A sheet of Cl2 Hf1 S2 (#12) (thickness 1 layer) was studied in rev-vdW-DF2, where its computed minimum direct band gap equals 1.954 eV.

Within rev-vdW-DF2, Br3 Cl1 H8 La4 (#6) is found to have a m$_{e}$* of 2.99 m0.

Within r²SCAN+SOC, a substitutional tin impurity at the antimony site (Sn$_{\mathrm{Sb}}$) in As1 Cu2 Sb1 Sr1 (#129) (site fraction 1/8) is found to have an electronic DOS in a window of about ±0.4 eV centered on the Fermi energy of 0.339 states/eV per atom.

Within SOGGA, a (10-11) film of Ta1 Ti2 (approximately 9 Å thick, with Sc on the outermost Ti sites) is found to have a work function φ of 3.65 eV.

A substitutional titanium impurity at the hafnium site (Ti$_{\mathrm{Hf}}$) in F5 Ga1 Hf1 (#15) (site fraction 1/4) was studied in HSE06 hybrid DFT, where its computed largest spacing between adjacent energy levels near the Fermi level equals 3.395 eV and its computed E$_{gap}$ (HOMO-LUMO) equals 3.395 eV.

Within DFT (PBEsol), Ta1 Ti1 W1(11$\bar{2}$0) (#156) (11.3 Å thick film) is found to have a work function φ of 4.74 eV.

Within DFT-LDA, a substitutional molybdenum impurity at the niobium site (Mo$_{\mathrm{Nb}}$) (site 1 of 2) in Nb3 S4 (#164) (site fraction 1/12) (remark: doubtful: it includes the strain energy of another functional's geometry) is found to have a substitutional energy of 1.25 eV.

Within DFT (PBEsol), As1 Ir1 Te1 (#198) is found to have a strong-absorption edge at α = 10 × 10⁴ cm⁻¹ of 1.711 eV, a R(589 nm) of 52.69 %, a n(589 nm) of 5.893, an optical constant k at λ = 589 nm of 1.518, a n(193 nm) of 1.436 and an optical constant k at λ = 193 nm of 2.459.

Bi2 Ga1 Mg1 (#123) was studied in HSE06 hybrid DFT (remark: doubtful), where its electronic DOS in a window of about ±0.4 eV centered on the Fermi energy equals 0.359 states/eV per atom.

Within HSE06 hybrid DFT, Hg5Se2Te3 (Imm2) is found to have a computed band gap E$_{g}$ of 0.00 eV.

Mo3 Ti1(010) (#71) (8.8 Å thick film) was studied in r2SCAN meta-GGA, where its average nearest-neighbor distance ⟨d$_{NN}$⟩ equals 2.640 Å, its height difference between the highest and lowest nuclei in the film equals 6.575 Å and its shortest interatomic distance d$_{min}$ equals 2.622 Å.

Within DFT-LDA, NbNi4Ag (F-43m) is found to have an electronic DOS in a window of about ±0.4 eV centered on the Fermi energy of 0.716 states/eV per atom, a Hill-averaged shear modulus G$_{H}$ of 108.7 GPa, an E$_{VRH}$ of 283.5 GPa, a second-order elastic constant C$_{11}$ of 360.8 GPa, a second-order elastic constant C$_{12}$ of 181.5 GPa and a second-order elastic constant C$_{44}$ of 123.6 GPa.

A zinc dopant on a boron site (site 2 of 2) in orthorhombic SrB4O7 (Pmn21, #31) (1 in every 16 substituted) was studied in DFT (PBEsol) (remark: doubtful: the cell isn't fully relaxed), where its substitutional energy equals 5.78 eV.

Within DFT (PBEsol), Cu1 Nb5 (#10) is found to have a computed band gap E$_{g}$ of 0.00 eV.

When YInO3 (P63cm) is measured, the band gap is 3.8 eV (powder, diffuse reflectance edge). YInO3 (Pnma) was studied in DFT (PBEsol), where its computed largest spacing between adjacent energy levels near the Fermi level equals 2.774 eV and its computed E$_{gap}$ (HOMO-LUMO) equals 2.774 eV.

Within DFT (PBEsol), a neutral lead monovacancy (V$_{\mathrm{Pb}}$) in C1 La3 Pb1 (#221) (40 atoms/cell) is found to have an electronic DOS in a window of about ±0.4 eV centered on the Fermi energy of 0.697 states/eV per atom.